DFT results

ScCu2GaO4 (P-3m1, No. 164), +1.6% uniaxial strain along [0001]; PBEsol; average volume per atom 11.8 A^3/atom
CsCdBr3 (P63/mmc, No. 194), +1% uniaxial strain along [11-20]; PBE; strain energy Es 0.167 meV per atom; tension-positive uniaxial stress 0.145 GPa
In5P4Sb (R3m, No. 160), -2% biaxial strain in the (11-20) plane; PET-OMat-S (machine-learned potential); strain energy Es 7.066 meV per atom; half-trace of the in-plane stress tensor (compression negative) -2.057 GPa
Sn2STe (Cm, No. 8); PBEsol; average nearest-neighbor distance at the 6-coordinate Sn site 3.010 Å
TiO2 (C2221, No. 20); PBE+U; electron effective mass 1.17 m_0 [experiment: TiO2 (anatase, I41/amd): electron mass 1 m_e (approximate)]
BiSbSe2Te (R3m, No. 160); PET-OMAD-S+D3(BJ) (machine-learned potential); GH 23.39 GPa; Young's modulus E in the Hill approximation 60.31 GPa; c11 81.48 GPa; c12 27.04 GPa; c13 37.45 GPa; c33 63.43 GPa
Cs4SnS4 (P-43m, No. 215); PBE; average volume per atom 40.2 A^3/atom
Sr2ZrTiO6 (I4/m, No. 87); PBE; average volume per atom 13.3 A^3/atom
NbWTe4 (P-6m2, No. 187); optB88-vdW (remark: without LO-TO splitting); ω_max(Γ) 245 cm⁻¹
TiMo3C4 (C2/m, No. 12), +1% biaxial strain in the (001) plane, other dimensions held; PBEsol; electronic density of states near the Fermi level (within about 0.2 eV) 0.440 states/eV per atom; strain energy Es 4.736 meV per atom; half-trace of the in-plane stress tensor (compression negative) 7.841 GPa
MgZn2O3 (Cmc21, No. 36); PBEsol; longest Zn–X distance (X = first-shell neighbor) 1.988 Å
WGeSi (C2/m, No. 12), -1.2% biaxial strain in the (010) plane; PBEsol; electronic density of states near the Fermi level (within about 0.4 eV) 0.181 states/eV per atom; strain energy Es 6.215 meV per atom; half-trace of the in-plane stress tensor (compression negative) -5.908 GPa
BaLiTeF (P4/nmm, No. 129); LDA; elastic Debye temperature θD 250.3 K
NaCl-type LiI, at 4 GPa; PBE; cell parameter a 5.737 Å; mass per unit volume 4.708 g/cm^3; average distance from each atom to its closest neighbor 2.869 Å; distance from iodine to the closest atom in its first coordination shell 2.869 Å; longest I–X distance (X = first-shell neighbor) 2.869 Å; relative volume variation -13.48 % [experiment: LiI (cubic, Fm-3m) at ambient pressure: density 4.08 g/cm³; LiI (rock salt, Fm-3m) at ambient pressure: a = 6 Å (X-ray diffraction)]
Sc2AuSn (F-43m, No. 216); r2SCAN; mass per unit volume 7.982 g/cm^3; average distance from each atom to its closest neighbor 3.015 Å; cell parameter a 6.962 Å; average nearest-neighbor distance at the 8-coordinate Sc site 3.015 Å
NaCa2Ta3O10 (P4/mmm); HSE06@PBE; calculated E_gap 4.05 eV
VNbC2 (P-6m2), -3% biaxial strain in the (0001) plane; MACE-MPA-0 (machine-learned potential); average volume per atom 10.2 A^3/atom
InGa (Aem2, No. 39); r2SCAN; electronic density of states near the Fermi level (within about 0.2 eV) 0.209 states/eV per atom
tetragonal BaNi2As2 (I4/mmm, No. 139), +2.25% biaxial strain in the (001) plane, other dimensions held; MACE-MPA-0 (machine-learned potential); strain energy Es 8.193 meV per atom; half-trace of the in-plane stress tensor (compression negative) 2.725 GPa
NaGa4 (I4/mmm, No. 139), -3.6% biaxial strain in the (001) plane, other dimensions held; PBEsol; electronic density of states near the Fermi level (within about 0.2 eV) 0.184 states/eV per atom; strain energy Es 20.27 meV per atom; half-trace of the in-plane stress tensor (compression negative) -4.927 GPa
SnSi2 (I-4m2, No. 119), +0.8% biaxial strain in the (110) plane; r2SCAN; cell parameter a 4.111 Å; unit-cell edge length c 17.65 Å; mass per unit volume 3.895 g/cm^3; average distance from each atom to its closest neighbor 2.501 Å; distance from tin to the closest atom in its first coordination shell 2.576 Å; longest Sn–X distance (X = first-shell neighbor) 2.586 Å
VFeN2 (P-4m2, No. 115), -3% uniaxial strain along [100]; r2SCAN; electronic density of states near the Fermi level (within about 0.2 eV) 0.751 states/eV per atom; mean carrier speed at the Fermi energy 2.306 10⁵ m/s; spin polarisation in the vicinity of the Fermi level -33.89 %; maximum local spin moment 2.392 μ_B
MoSi4C5 (P3m1), +1.5% uniaxial strain along [0001]; GFN1-xTB (tight binding); average volume per atom 12.0 A^3/atom
In2Ga2Bi3F3 (R3, No. 146); LDA; mass per unit volume 7.784 g/cm^3; average distance from each atom to its closest neighbor 2.398 Å; cell parameter a 6.594 Å; unit-cell edge length c 17.90 Å; average nearest-neighbor distance at the 4-coordinate Bi site 3.082 Å
CdSiAs2 (I-42d, No. 122), on the lattice of ZnSiAs2; LDA; electron effective mass 0.30 m_0
Ba2SrNb3O9 (P-3m1, No. 164); PBE; mass per unit volume 6.273 g/cm^3; average distance from each atom to its closest neighbor 2.220 Å; cell parameter a 5.810 Å; unit-cell edge length c 7.108 Å; average nearest-neighbor distance at the 6-coordinate Nb site 2.054 Å
WMoGe2Si2 (P4mm, No. 99); LDA; electronic density of states near the Fermi level (within about 0.2 eV) 0.178 states/eV per atom
TiSi3O8 (C2/m, No. 12), on the lattice of GeSi3O8; LDA; electron effective mass 2.16 m_0
Bi2IrCoO6 (P4mm); PBE; heat of formation -0.80 eV/atom
HfNbAlC (P-3m1, No. 164); PET-OMat-S (machine-learned potential); min. optical phonon freq. at Γ (imag. as negative) 64.11 cm⁻¹
Pd2Ni2SiGe3 (Pm), +3% biaxial strain in the (001) plane, other dimensions held; LDA; electronic density of states near the Fermi level (within about 0.2 eV) 0.316 states/eV per atom
CrP (P63/mmc), started as NiAs type; PET-OMat-S (machine-learned potential); average volume per atom 12.3 A^3/atom [experiment: CrP (Pnma): volume 12.47 Å³/atom (diffraction)]